crystal & space group & method & result & experimental value \\
\hline
Na5Al3F14 & P4/mnc & r²SCAN & cohesive energy 4.81 eV per atom & - \\
bismuthinite (Bi$_2$S$_3$) & Pnma & vdW-DF3-opt2 & isotropic shear modulus 20.3 GPa; isotropic Young's modulus 51.9 GPa; isotropic Poisson's ratio 0.277; elastic constant C11 50.0 GPa; elastic constant C12 25.4 GPa; elastic constant C13 21.7 GPa & Young's modulus = 41.5 GPa \\